With HSE, we obtain for B34O9S28 (space group P3) a calculated minimum direct band gap of 3.67 eV.

Calculations on YSn2TaN4 (space group P3m1) with r2SCAN+rVV10 (remark: the magnetic order is undecided) yield a magnetic moment of 0.04 μ_B/atom.

With r²SCAN, we obtain for LiLu2TaO6 (space group Pmn21) an atomic volume of 12.8 Å3/atom.

Calculations on HoOCl (space group P4/ncc) (orbitals: Cl Ho O) with r2SCAN+rVV10 (remark: 4f moments left out) yield a net sheet magnetisation of a free-standing layer of 0 μB per nm².

With r²SCAN, we obtain for LiBa2LaBe2(CO3)6 (space group C2) a formation energy from the elements of -2.24 eV per atom.

Calculations on fluorite CdF2 with r²SCAN yield a modulus of elasticity in shear of 35 GPa and a Young's modulus of elasticity of 94 GPa. Measurements on it find a shear modulus of 33 GPa.

With r2SCAN+rVV10, we obtain for LaCu3Sb2 (space group Cmcm) a formation energy from the elements of -0.40 eV per atom.

With HSE, we obtain for Cu(SCN)2 (space group P-1) a calculated electronic band gap of 2.23 eV. In the lab, it shows a band gap of 1.3 eV (triclinic chain structure, powder, diffuse reflectance).

With r²SCAN, we obtain for YCu3O3 (space group P4/nmm) a magnetic moment of 0.00 μ_B/atom.

With PBEsol+DMFT at 600 K with a fixed double counting, paramagnetic, we obtain for FePd2Ga7 (space group I4/mmm) (double counting: fixed, bands: pbesol, kelvin: 600) a charge gap of the paramagnetic DMFT solution of 0.0 eV, a DMFT quasiparticle mass enhancement m*/mb of 1.78, a DMFT Sommerfeld coefficient per mole of formula units of 26.9 mJ/(mol K²), a max. long-lived local moment mz (DMFT, PM phase) of 1.10 Bohr magnetons and a largest single-axis instantaneous local moment from dynamical mean-field theory of 1.98 Bohr magnetons.

With r²SCAN, we obtain for Ba2CuTe3 (space group P21/c) an atomic volume of 36.2 Å3/atom.

Calculations on Cu2MoO5 (space group I41/a) with r²SCAN yield a largest atomic magnetic moment of 0.60 Bohr magnetons, a μ_0M_s of 0.00 T and an energy of the lowest non-ferromagnetic order relative to the ferromagnetic state of -18 meV per magnetic atom.

Calculations on CsTe3I (space group P21) with r²SCAN yield an atomic volume of 46.0 Å3/atom.

Calculations on NaFeO(SeO3) (space group P212121) with r2SCAN+U+rVV10 yield a density ρ of 4.15 g/cm^3.

Calculations on Zn2Sn2As3P (space group Fmm2) with r2SCAN+rVV10 yield an atomic volume of 24.2 Å3/atom.

Calculations on Cu2Zr2O5 (space group P-1) (non-spin-polarized) with r²SCAN yield an atomic volume of 13.4 Å3/atom.

Calculations on CsKSe (space group Pnma) with r²SCAN yield a formation energy from the elements of -1.32 eV per atom.

Calculations on NaTiHg (space group Pmm2) with r²SCAN yield a magnetic moment of 0.04 μ_B/atom.

With r2SCAN+U, we obtain for LiNiO2 (space group C2/c) a largest atomic magnetic moment of 1.00 Bohr magnetons, a μ_0M_s of 0.00 T and an energy of the lowest non-ferromagnetic order relative to the ferromagnetic state of -5.5 meV per magnetic atom.

With r²SCAN, we obtain for Cs5KAsI3 (space group C2/m) an atomic volume of 52.6 Å3/atom.

Calculations on BaWCu2 (space group P-3m1) with r²SCAN yield an atomic volume of 23.8 Å3/atom.

Calculations on NbIn5Al (space group Pmm2) with PET-MAD, harmonic, on a structure that the potential relaxed and DFT didn't yield a MLIP-predicted lowest ω_opt(Γ) (< 0 if imaginary) of -10 cm⁻¹, a MLIP highest zone-center phonon frequency without the non-analytical correction of 335 cm⁻¹, a lowest vibrational wavenumber among modes that double the unit cell (machine-learned force field, negative when imaginary) of -10 cm⁻¹, a largest imaginary phonon frequency from a machine-learning potential (given as negative, 0 if none) of -10 cm⁻¹ and a highest phonon wavenumber calculated with a machine-learning force field of 339 cm⁻¹.

With r²SCAN, we obtain for CoP2 (space group P21/c) a formation energy from the elements of -0.51 eV per atom.

With r²SCAN, we obtain for Ag3B2 (space group P-1) a formation energy from the elements of 0.10 eV per atom.